First-principles data

Calculations on AgRuTiY in P4mm with r2SCAN meta-GGA yield a mass density of 7.697 g cm⁻³, an average distance from each atom to its closest neighbor of 2.772 Å, a cell length a of 3.208 Å, a lattice parameter c of 7.245 Å and an average distance from the Ti site to its 13 nearest neighbors of 2.920 Å.
With r2SCAN meta-GGA, we obtain for Mg2O3Sr in Immm a mass density of 4.177 g cm⁻³, an average distance from each atom to its closest neighbor of 2.122 Å, a cell length a of 3.354 Å, a length of lattice vector b of 4.139 Å, a lattice parameter c of 10.55 Å and an average distance from the Mg site to its 5 nearest neighbors of 2.043 Å.
With DFT (PBEsol), we obtain for Ca2NPtZn in P4/mmm a mass density of 6.676 g cm⁻³, an average distance from each atom to its closest neighbor of 2.337 Å, a cell length a of 4.821 Å, a lattice parameter c of 3.796 Å and an average distance from the Zn site to its 2 nearest neighbors of 1.898 Å.
Calculations on HfPd in Cmcm with r2SCAN meta-GGA yield a mass density of 12.80 g cm⁻³, an average distance from each atom to its closest neighbor of 2.764 Å, a cell length a of 3.304 Å, a length of lattice vector b of 10.28 Å, a lattice parameter c of 4.352 Å and an average distance from the Hf site to its 7 nearest neighbors of 2.814 Å. Experiment gives it a = 3.33, b = 10.34, c = 4.29 Å (polycrystal, Rietveld refinement, on the paper's own axes).
With r2SCAN meta-GGA, we obtain for In5RhSc in P4/mmm a mass density of 7.866 g cm⁻³, an average distance from each atom to its closest neighbor of 2.847 Å, a cell length a of 4.570 Å, a lattice parameter c of 7.297 Å and an average distance from the Rh site to its 8 nearest neighbors of 2.730 Å.
Calculations on BeCdP4Sn2 in I-4 with r2SCAN meta-GGA yield a mass density of 4.445 g cm⁻³, an average distance from each atom to its closest neighbor of 2.335 Å, a cell length a of 5.638 Å, a lattice parameter c of 11.35 Å and an average distance from the Sn site to its 4 nearest neighbors of 2.526 Å.
With HSE06 hybrid DFT, we obtain for AgAlSeTe in Cc a mass density of 5.116 g cm⁻³, an average distance from each atom to its closest neighbor of 2.532 Å, a cell length a of 8.765 Å, a length of lattice vector b of 8.772 Å, a lattice parameter c of 7.133 Å and a β angle of the conventional unit cell of 126.1 deg.
With r2SCAN meta-GGA, we obtain for BiGa2In2P3 in Cmm2 a mass density of 5.438 g cm⁻³, an average distance from each atom to its closest neighbor of 2.491 Å, a cell length a of 8.250 Å, a length of lattice vector b of 8.363 Å, a lattice parameter c of 5.939 Å and an average distance from the Bi site to its 4 nearest neighbors of 2.712 Å.
Calculations on ZrTa3Zn2 in Fmm2 with r2SCAN meta-GGA yield a mass density of 12.28 g cm⁻³, an average distance from each atom to its closest neighbor of 2.658 Å, a cell length a of 5.053 Å, a length of lattice vector b of 9.071 Å, a lattice parameter c of 9.027 Å and an average distance from the Zn site to its 10 nearest neighbors of 2.693 Å.
With r2SCAN meta-GGA, we obtain for C4Hf3V in I4/mmm a mass density of 11.30 g cm⁻³, an average distance from each atom to its closest neighbor of 2.239 Å, a cell length a of 4.547 Å, a lattice parameter c of 9.023 Å and an average distance from the V site to its 6 nearest neighbors of 2.250 Å.
Calculations on CaS4W in I4_1/a with r2SCAN meta-GGA yield a mass density of 3.993 g cm⁻³, an average distance from each atom to its closest neighbor of 2.324 Å, a cell length a of 6.227 Å, a lattice parameter c of 15.11 Å and an average distance from Ca to its 8 nearest neighbors of 3.025 Å.
With r2SCAN meta-GGA, we obtain for AgORb5STe in P4mm a mass density of 3.240 g cm⁻³, an average distance from each atom to its closest neighbor of 2.770 Å, a cell length a of 5.915 Å, a lattice parameter c of 10.41 Å and a mean radius of the first coordination shell around the silver site of 2.019 Å.
With HSE06 hybrid DFT, we obtain for AsBe4P3Ra2 in Amm2 a mass density of 5.706 g cm⁻³, an average distance from each atom to its closest neighbor of 2.477 Å, a cell length a of 5.388 Å, a length of lattice vector b of 5.386 Å, a lattice parameter c of 13.15 Å and an average distance from P to its 4 nearest neighbors of 2.254 Å.
With r2SCAN meta-GGA, we obtain for AuPt in P4/nmm a mass density of 19.91 g cm⁻³, an average distance from each atom to its closest neighbor of 2.801 Å, a cell length a of 2.818 Å, a lattice parameter c of 8.235 Å and a minimum Au–neighbor distance d_min of 2.818 Å.
With r2SCAN meta-GGA, we obtain for MoP3TaZr in R3 a mass density of 7.876 g cm⁻³, an average distance from each atom to its closest neighbor of 2.530 Å, a cell length a of 5.810 Å, a lattice parameter c of 9.975 Å and an average distance from the Zr site to its 6 nearest neighbors of 2.577 Å.
With r2SCAN meta-GGA, we obtain for Au3NaTe4Ti in P-43m a mass density of 7.137 g cm⁻³, an average distance from each atom to its closest neighbor of 2.720 Å, a cell length a of 6.485 Å and an average distance from the Ti site to its 4 nearest neighbors of 2.647 Å.